Calculations on the (010) surface plane of Sr3SSe2 [Immm, orthorhombic] (6.1 Å film) with GGA-PBEsol yield a valence band maximum below the vacuum level of 4.54 eV. Calculations on the (100) surface of Nb4N5 [I4/m] (10.2 Å film) with GGA-PBEsol yield a N(E) within ~0.2 eV of EF of 0.329 states/eV per atom. Calculations on a neutral Ga vacancy (site 2 of 3) in BiGa4Au3Sr2 [P-4m2, tetragonal] (30-atom cell) with r²SCAN yield a N(E) within ~0.4 eV of EF of 0.397 states/eV per atom. Calculations on a neutral Cl self-interstitial in InNa3Cl6 [R3, rhombohedral] (30-atom cell) with TASK yield a M_tot per cell of 1 μB and a maximum site-projected spin moment of 0.440 μB. With TM, we obtain for AuSn [Pnma] (remark: doubtful: it includes the strain energy of another functional's geometry) a ΔEf of -0.17 eV per atom. When AuSn (P63/mmc) is measured, the formation enthalpy is -30.5 kJ/mol (at 273 K, by metal solution calorimetry). Calculations on Pt4Ca3Si2 [C2/m, monoclinic] with HSE12s yield a N(E) within ~0.4 eV of EF of 0.387 states/eV per atom. Calculations on Al on the Sn site (2-fold site) in InSn2SbSe5 [P21, monoclinic] (1 in 8) with DFT-LDA yield a calculated maximum bandgap in the neighbourhood of the Fermi energy of 0.787 eV and a calculated HOMO-LUMO gap of 0.000 eV. Calculations on the (001) surface plane of InPdSr [Pnma, orthorhombic] (4.2 Å film) with vdW-DF3-opt2 (remark: doubtful) yield a N(E) within ~0.2 eV of EF of 0.679 states/eV per atom. With HISS, we obtain for the (100) surface of Ti4NbGe3 [I4/mcm] (10.0 Å film) a N(E) within ~0.2 eV of EF of 0.615 states/eV per atom. With mTASK, we obtain for the (100) surface plane of Bi2CuU [P4/nmm, tetragonal] (6.8 Å film) (remark: not the ground state) a N(E) within ~0.2 eV of EF of 0.686 states/eV per atom, an electron spin polarization in an energy window around EF of 52.08 % and a maximum site-projected spin moment of 2.766 μB. With HSE06+D3(BJ), we obtain for a neutral Se vacancy (site 3 of 4) in In3GaSe4 [R3m] (32-atom cell, from the pure elements) (remark: doubtful: it includes the strain energy of another functional's geometry) a defect formation enthalpy ΔHf of 3.20 eV. Calculations on a thin (100)-oriented layer of MgCaSb2 (about 9 Å thick ({100} on the underlying tetragonal axes), with Cd for the outermost Mg) with optPBE-vdW (remark: doubtful: the gap is so narrow that the bands may be crossed or inverted) yield a calculated bandgap energy of 0.05 eV.